First-principles data

r2SCAN+rVV10 run on As4S3Te3 (space group R3m) finished: electron effective mass = 0.22 electron masses
TPSS run on NbSi (space group Cmmm) finished: volume = 15.8 Å³ per atom
LAK run on Heusler Ru2FeSn finished: magnetic moment = 1.12 μB per atom; vs experimental value: saturation moment per atom 0.825 μB (Heusler, 77 K, in a field of 7 kOe)
r2SCAN run on InCuO (space group P4322) finished: formation energy = -0.53 eV per atom
PBEsol run on FePtNi6 (space group P4/mmm) finished: lattice constant a = 3.552 Å, lattice constant c = 7.063 Å, density = 11.24 g/cm³, mean distance to the nearest neighbour = 2.466 Å
PBEsol run on RuCo2Si6 (space group P-3m1), under uniaxial strain of +1.5% in the [0001] direction finished: lattice constant a = 3.751 Å, lattice constant c = 9.799 Å, density = 5.387 g/cm³, mean distance to the nearest neighbour = 2.295 Å, shortest distance from Ru to its first shell of neighbours = 2.428 Å, longest distance from Ru to its first shell of neighbours = 2.541 Å
RPBE run on PdAgCuIn (space group P3m1) (remark: doubtful) finished: mean Fermi velocity = 7.844 10⁵ m/s
PBEsol run on Cd5SeTe4 (space group I-4) finished: volume = 32.6 Å³ per atom
PBEsol run on MnCrS2Br2, two-dimensional crystal finished: density of states within about 0.2 eV of the Fermi level = 0.429 states/eV per atom, largest spin moment on one atom = 3.417 μB
PBE run on SiO2 (space group I41/amd), under uniaxial strain of -2.4% in the [100] direction finished: calculated smallest direct gap = 6.523 eV; vs experimental value: unstrained SiO2 (P42/mnm): optical gap 8.75 eV (single crystal, 290 K, optical absorption threshold)
SevenNet-l3i5 (machine-learned potential) run on Cu2AuIn (space group F-43m), at a pressure of 12 GPa (remark: without LO-TO splitting) finished: highest zone-center phonon = 169 cm⁻¹
r2SCAN run on Co3NiSb3As5 (space group Pm) finished: density of states within about 0.4 eV of the Fermi level = 0.326 states/eV per atom